Compound & Space group & Case & Theory & Remark & Result & measured \\
\hline
tetragonal NaK$_{2}$Br$_{3}$ & I4/mmm & lattice fixed to that of NaK$_{2}$Cl$_{3}$ & hybrid DFT (HSE06) & - & calculated smallest direct gap 5.826 eV & - \\
orthorhombic stannic oxide & Pbca & - & hybrid DFT (HSE06) & - & calculated band gap 2.58 eV & SnO2 (P42/mnm): band gap 3.7 eV (n-type) \\
orthorhombic Ta$_{2}$WN$_{3}$ & Amm2 & - & DFT (PBEsol) & - & volume 10.4 Å³ per atom & - \\
tetragonal Pd$_{3}$Au & I4/mmm & external pressure of 4 GPa & r2SCAN+SOC & - & density of states within about 0.2 eV of the Fermi level 1.415 states/eV per atom; mean Fermi velocity 2.544 10⁵ m/s & - \\
rhombohedral Hf$_{2}$CdC & R$\bar{3}$m & - & DFT (r2SCAN) & - & volume 17.4 Å³ per atom & - \\
NiAs-type aluminium arsenide & P6$_{3}$/mmc & under uniaxial strain of +2% in the [0001] direction, other dimensions fixed & DFT (PBEsol) & without LO-TO splitting & highest zone-center phonon 350 cm⁻¹ & unstrained AlAs (zinc blende, F-43m): highest zone-centre phonon 363 cm⁻¹ (Raman) \\
tetragonal Zn$_{2}$GeSiN$_{4}$ & I$\bar{4}$ & - & DD-RSH-CAM & - & calculated smallest direct gap 4.706 eV & - \\
orthorhombic Pd$_{2}$Co$_{5}$NiGe$_{4}$ & Fmm2 & - & DFT (r2SCAN) & - & calculated band gap 0.00 eV & - \\